{"compound": "HfRh2Cd", "space_group": "No. 225", "system": "wavelength: 633, thickness: 10", "method": "PBEsol", "b* value": -6, "chroma C*": 7, "solar absorptance of a flat surface [%]": 44, "light transmittance τ_v of a layer of thickness 10 nm under daylight illumination [%]": 34, "photon-energy span of the hyperbolic band [eV]": 0.00, "reflectance difference between polarizations at 633 nm [points]": 0}
{"compound": "RbAuO2", "space_group": "Cmcm", "method": "HSE06", "ion-clamped dielectric constant": 3.13, "minimum optical phonon frequency at q = 0 [cm⁻¹]": 56, "highest optical phonon frequency for q → 0 including the nonanalytic term [cm⁻¹]": 692}
{"compound": "Zn3ONBr", "space_group": "P3m1", "method": "r²SCAN+rVV10", "calculated density [g/cc]": 5.38, "decomposition energy ΔE_d (compound minus competing phases) [meV/atom]": 310, "crystal binding energy relative to isolated atoms [eV atom⁻¹]": 2.96, "density of states at the Fermi energy [per eV per atom]": 0.16}
{"compound": "delafossite AgInO2", "space_group": "No. 166", "system": "temperature: 300", "method": "PET-MAD, anharmonic (SCPH), static frequency at 300 K, on a structure that the potential relaxed and DFT didn't", "static-limit frequency of the softest q = 0 optical phonon at 300 K from SCPH with a machine-learned force field [cm⁻¹]": 72}
{"compound": "Tl4SrV2O8", "space_group": "No. 88", "method": "r²SCAN+rVV10", "computed E_g (direct) [eV]": 2.98}
{"compound": "Be2ZrN2", "space_group": "No. 164", "method": "r²SCAN+rVV10, from the optical spectrum", "intraband plasma frequency [eV]": 4.26}
{"compound": "Lu2CI2", "space_group": "No. 164", "method": "r²SCAN+D4", "computed Kane parameter E_p for the transition across the lowest direct bandgap [eV]": 1.61, "computed absorption onset relative to the band gap [eV]": 0.65}
{"compound": "KSrPd3Au", "space_group": "No. 160", "method": "r2SCAN", "calculated density [g/cc]": 8.64, "crystal binding energy relative to isolated atoms [eV atom⁻¹]": 3.55, "density of states at the Fermi energy [per eV per atom]": 0.276}
{"compound": "ZnBeBr4", "space_group": "No. 23", "method": "r²SCAN+rVV10", "highest hole effective mass in any crystal direction [m₀]": 3.99, "separation ΔE between the top valence band and the next lower band at the hole band edge [eV]": 0.01, "minimum CB to CB+1 separation ΔE_min around the CBM [eV]": 1.25, "smallest energy separation to the next band among states near the valence band maximum [eV]": 0.00, "splitting between the spin-up and spin-down conduction band minima [eV]": 0.00, "absolute VBM offset between spin channels [eV]": 0.00}
{"compound": "CsSbS2", "space_group": "No. 8", "method": "r²SCAN+rVV10", "net magnetic moment μ [Bohr magnetons per atom]": 0.00}
{"compound": "NaSnN", "space_group": "P63mc", "method": "rev-vdW-DF2", "mean atomic volume [Å³ per atom]": 17.6, "experiment": "volume 17.44 Å³/atom (220 K, diffraction)"}
{"compound": "Tl2SeO3", "space_group": "No. 173", "method": "r²SCAN+rVV10", "net magnetic moment μ [Bohr magnetons per atom]": 0.00}